DFT results

In the lab, CdCr2O4 (Fd-3m) shows a volume of 11.34 Å³/atom (diffraction). Calculations on spinel CdCr2O4 [Fd-3m] (spins alternating (001) planes) with r2SCAN yield a volume of 11.5 Å³/atom.
Measurements on unstrained C (Fd-3m) find a volume of 5.67 Å³/atom (diffraction). Calculations on diamond (C) (uniaxially strained by -2% along [001]) with PBE yield a volume of 5.6 Å³/atom.
With PBEsol, we obtain for indium gold telluride (InAuTe) [No. 194] a volume of 26.3 Å³/atom.
Measurements on Bi (R-3m) find a volume of 34.99 Å³/atom (4 K, diffraction). Calculations on Bi-II with PBEsol yield a volume of 32.3 Å³/atom.
Calculations on B27 TiSi (-0.8% biaxial strain parallel to (010)) with PBEsol yield a volume of 14.4 Å³/atom.
Measurements on YP (Fm-3m) find a volume of 22.69 Å³/atom (diffraction). Calculations on rock-salt YP [Fm-3m] with PBE yield a volume of 22.8 Å³/atom.
Calculations on lead cadmium selenide (Pb3Cd2Se5) [No. 12] with PBEsol yield a volume of 25.9 Å³/atom.
Experiment gives NiAl (Pm-3m) a volume of 11.96 Å³/atom (diffraction). With PBE, we obtain for the Ni-Al compound NiAl [No. 166] (optimized from the CuPt prototype) a volume of 12.6 Å³/atom.
With PET-MAD-S 1.6 (machine-learned potential), we obtain for SnPbPF [No. 38] (P = 4 GPa) a volume of 21.5 Å³/atom.
With MACE-MPA-0 (machine-learned potential), we obtain for SnSiO4 [No. 20] a volume of 17.9 Å³/atom.
With PBEsol, we obtain for tin silicide (Sn3Si7) [No. 119] (uniaxially strained by +0.75% along [001]) a volume of 23.8 Å³/atom.
With LDA, we obtain for thallium gallium titanium sulfide (TlGaTi2S6) [No. 25] (-1.6% biaxial strain parallel to (001)) a volume of 22.1 Å³/atom.
With PBE, we obtain for zirconium chromium nitride (ZrCrN2) [No. 123] (+2.25% biaxial strain parallel to (001)) a volume of 11.3 Å³/atom.
Calculations on Fe2CoNi [P4/mmm] (-0.75% biaxial strain in the (001) plane) with PBE yield a volume of 11.5 Å³/atom.
When Tl2PdCl4 (P4/mmm) is measured, the volume is 31.39 Å³/atom (diffraction). With PBEsol, we obtain for thallium palladium chloride (Tl2PdCl4) [No. 123] a volume of 29.4 Å³/atom.
Experimentally, unstrained Al4C3 (R-3m) has a volume of 11.42 Å³/atom (diffraction). With PBE, we obtain for rhombohedral Al4C3 [No. 166] (+4.5% biaxial strain parallel to (11-20)) a volume of 12.4 Å³/atom.
Measurements on AuCs (Pm-3m) find a volume of 38.71 Å³/atom (diffraction). With PBEsol, we obtain for the Au-Cs compound AuCs [No. 221] a volume of 36.3 Å³/atom.
With PBE+U, we obtain for rubidium vanadium gallium oxide (Rb2V2Ga2O7) [No. 44] a volume of 21.6 Å³/atom.
With PBE, we obtain for HfTiCN [No. 123] (uniaxially strained by -0.8% along [001]) a volume of 11.1 Å³/atom.
Calculations on cobalt zirconium tungsten oxide (Co2ZrWO8) [No. 38] with PBE (remark: not the ground state) yield a volume of 14.1 Å³/atom.
Calculations on Ta2Nb3N5 [C2/m] (at 2 GPa) with PET-OMat-S (machine-learned potential) yield a volume of 10.9 Å³/atom.
With PBEsol, we obtain for VTi3C2N2 [No. 8] (-1.2% biaxial strain parallel to (001)) a volume of 9.2 Å³/atom.
Experimentally, unstrained Ti3Ag (P4/mmm) has a volume of 17.31 Å³/atom (diffraction). Calculations on the Ti-Ag compound Ti3Ag [No. 221] (-1% biaxial strain parallel to (001)) with PET-OMat-S (machine-learned potential) yield a volume of 17.0 Å³/atom.
With optB88-vdW, we obtain for zirconium molybdenum carbide (ZrMoC2) [No. 166] (uniaxially strained by -2.4% along [0001]) a volume of 11.4 Å³/atom.